HSE06+D3 gives the aluminum selenide Al₂Se₃ (R3̄m, #166) a volume of 21.5 Å³/atom. When Al2Se3 (Cc) is measured, the volume is 24.63 Å³/atom (diffraction).
HSE06 hybrid DFT predicts that intermetallic BaInGa₃ (I4̄m2, #119) (+3% equibiaxial strain in (001), other strain components zero) (remark: without LO-TO splitting) has a highest zone-center phonon of 186 cm-1.
r2SCAN meta-GGA gives Zn₂Cd₂Se₂TeS (P1, #1) a volume of 26.1 Å³/atom.
DFT-LDA gives Cs₃RbAs₄H₄ (P1, #1) (at 1 GPa) a computed band gap of 0.39 eV.
SevenNet-0 (machine-learned potential) gives Hf3TaNi2 (Fmm2) a formation energy of -0.32 eV/atom.
HSE06 hybrid DFT predicts that Sc2TiGaO (P4/mmm) has a lowest optical phonon at the zone centre (negative if imaginary) of 127.8 cm⁻¹.
MS2 gives the barium gold arsenide Ba₂AuAs (R3m, #160) (remark: doubtful: it includes the strain energy of another functional's geometry) an energy relative to the Fm-3m structure of 85.88 meV/atom.
HSE06 hybrid DFT gives the cadmium silver gallium telluride Cd₂AgGaTe₄ (I4̄2m, #121) a computed smallest direct gap of 1.344 eV.
r2SCAN+SOC predicts that the strontium calcium magnesium sulfide SrCaMgS₃ (C2/c, #15) (in the SrCaMgSe₃ lattice) has a computed smallest direct gap of 3.161 eV.
DFT (PBEsol) predicts that MgLa (P4/nmm) has a density of states within about 0.2 eV of the Fermi level of 1.178 states/eV per atom, a Drude plasma energy (mean over directions) of 4.943 eV, a Drude plasma energy (in the basal plane) of 5.052 eV, a Drude plasma energy (along c) of 4.718 eV, a resistivity times mean free path, ρλ (mean over directions) of 10.80 10⁻¹⁶ Ω m² and a resistivity times mean free path, ρλ (in the basal plane) of 10.06 10⁻¹⁶ Ω m².
DFT (PBEsol) predicts that rhombohedral LaFeO₃ (at 2.5 GPa) has a density of states within about 0.2 eV of the Fermi level of 0.551 states/eV per atom, a spin polarisation near the Fermi level of -60.41 % and a largest spin moment on one atom of 2.401 μB. When LaFeO3 (orthorhombic perovskite, Pnma) at ambient pressure is measured, the ordered moment is 4.4 μB (for Fe, neutron diffraction).
r2SCAN meta-GGA predicts that CdHg5S2Se4 (P1) (+1% biaxial strain in the (001) plane) has a longest distance from Se to its first shell of neighbours of 2.688 Å and a strain normal to the (001) plane of -1.093 %.